Calculated properties

Hf-Ta-Ag compound HfTaAg in P4/nmm, no. 129 | GAM | V/N: 19.5 Å^3/atom
AgAl4 in I4/m | SevenNet-0 (machine-learned potential) | formation energy from the elements: 0.02 eV/atom
Hf3S2SeTe3 in R3, no. 146, under biaxial strain of -1% in the (0001) plane | rVV10 (remark: without LO-TO splitting) | maximum zone-center phonon frequency (no LO-TO splitting): 271 cm-1
titanium zinc germanide (Ti2ZnGe3) in Amm2, no. 38, under biaxial strain of -2% in the (100) plane | r²SCAN | unit cell dimension a: 3.719 angstrom | lattice constant b: 3.598 angstrom | lattice parameter c: 13.69 angstrom | density: 6.871 g cm⁻³ | average distance from each atom to its closest neighbor: 2.604 angstrom | shortest bond length from Ti to its first coordination sphere: 2.609 angstrom
calcium tin fluoride (CaSnF6) in P312, no. 149, at 8 GPa | DD-RSH-CAM | calculated energy band gap: 12.52 eV
WC-type HfS in P-6m2 | LDA (VWN) | calculated energy band gap: 0.00 eV
B2NP in P-4m2, no. 115, under biaxial strain of +0.8% in the (001) plane | GGA-PBEsol (remark: doubtful: the gap is so narrow that the bands may be inverted) | harmonic mean of the directional hole effective masses: 0.255 m0
SnGe3Te4 in P3m1, no. 156 | r²SCAN | density of states N(E) averaged over approximately EF ± 0.4 eV: 0.111 states/eV per atom
In6PSb2As3 in C2, no. 5 | r²SCAN | V/N: 30.1 Å^3/atom
copper zinc gallium telluride (CuZn2GaTe4) in I-42m, no. 121, under biaxial strain of +1.6% in the (100) plane | MACE-MPA-0 (machine-learned potential) | lowest ω_opt(Γ) (< 0 if imaginary): 55.42 cm-1
Ag2HfBr5Cl in Cm, no. 8 | rVV10 | maximum zone-centre vibrational frequency of the computational cell: 269.6 cm-1 | energy of mixing ΔE_mix (reference states: Ag2HfCl6 and Ag2HfBr6, both in space group P-31m): -0.765 meV atom⁻¹
Rh-Zn-Al compound RhZn2Al6 in P-62m, no. 189 | GGA-PBEsol | lowest ω_opt(Γ) (< 0 if imaginary): 83.61 cm-1 | basal-plane resistivity due to electron-phonon scattering at room temperature: 24.22 uOhm cm | 300 K lattice-scattering resistivity along c: 14.45 uOhm cm | electron-phonon coupling strength λ: 0.677 | electronic mean free path at room temperature: 7.511 nm
B7NP6 in I-4m2, no. 119, ε_[001] = -1.2%, uniaxial | PET-MAD-S 1.6 (machine-learned potential) | V/N: 10.8 Å^3/atom
MgZn2Se3 in P63mc | BLYP+SOC | harmonic mean of the directional hole effective masses: 0.309 m0
strontium vanadium oxide (SrV2O6) in C2/m, no. 12, under biaxial strain of +1.6% in the (010) plane | r²SCAN | calculated energy band gap: 2.98 eV
W3NbC2N2 in Pmm2, no. 25 | PET-OMat-S (machine-learned potential) | isotropic shear modulus μ (Hill approximation): 209.3 GPa | Young's modulus (Voigt–Reuss–Hill average): 524.7 GPa | isotropic Poisson ratio (VRH): 0.254 | longitudinal wave speed cL in a polycrystal: 6.847 km/s | transverse acoustic velocity vT in polycrystalline form: 3.933 km/s | elastic Debye temperature θD: 590.5 K
sellaite (MgF2), initially in the rutile phase | GGA-PBEsol | V/N: 10.9 Å^3/atom; vs experiment: volume 10.73 Å³/atom (diffraction)
Ta4CO in C2/m | r²SCAN (remark: without LO-TO splitting) | maximum zone-center phonon frequency (no LO-TO splitting): 653 cm-1
GeSb4Se7 in P-3m1, no. 164, sheared by +4.5% between the [1-100] and [0001] axes | TPSS (remark: doubtful: the gap is so narrow that the bands may be crossed or inverted) | calculated smallest direct gap: 0.088 eV
aluminum gallium phosphide (AlGa3P4) in P3m1, no. 156, sheared by +3.6% between the [0001] and [1-100] axes | HSE | calculated smallest direct gap: 2.241 eV | energy relative to the unstrained structure: 3.689 meV atom⁻¹ | τ: 1.603 GPa
TaAuAl in P63/mmc | LDA | lowest ω_opt(Γ) (< 0 if imaginary): 67.91 cm-1
Hf-Ir compound HfIr in Pmma, no. 51 | PET-OMAD-S (machine-learned potential) (remark: without LO-TO splitting) | maximum zone-center phonon frequency (no LO-TO splitting): 159 cm-1
palladium platinum germanide (PdPt5Ge3) in Amm2, no. 38 | r²SCAN | density: 15.55 g cm⁻³ | average distance from each atom to its closest neighbor: 2.499 angstrom | unit cell dimension a: 3.634 angstrom | lattice constant b: 11.55 angstrom | lattice parameter c: 6.611 angstrom | mean Pt–neighbor distance (10 nearest neighbors): 2.774 angstrom
SiCN2 in Pmn21, no. 31 | r²SCAN+D3(BJ) | formation energy from the elements: -0.11 eV/atom
Ba-Al-Zn compound Ba3Al2Zn in P4/mmm, no. 123 | r²SCAN | formation energy from the elements: -0.09 eV/atom
InGeSb in P213, no. 198, in the AuGeSb lattice | optB88-vdW | density of states N(E) averaged over approximately EF ± 0.4 eV: 0.536 states/eV per atom
BAl2P3 in Immm | HSE03 (remark: without LO-TO splitting) | maximum zone-center phonon frequency (no LO-TO splitting): 377 cm-1
HfSi3C4 in P-4m2, no. 115 | GGA-PBEsol (remark: doubtful) | one-third of the trace of the high-frequency dielectric tensor: 9.728 | direction-averaged n(0): 3.119
La-Co-Sn compound La3CoSn in Pm-3m, no. 221, under biaxial strain of -0.8% in the (111) plane | LDA | V/N: 27.8 Å^3/atom
Ti4S3Se3Te2 in P3m1, no. 156 | r²SCAN+rVV10 | lowest ω_opt(Γ) (< 0 if imaginary): 14.75 cm-1
SnPb5C4Ge2 in P1, no. 1 | GGA-PBEsol | V/N: 21.8 Å^3/atom
Ti-Pt-Zn compound Ti3PtZn2 in P4mm, no. 99 | GGA-PBEsol | formation energy from the elements: -0.43 eV/atom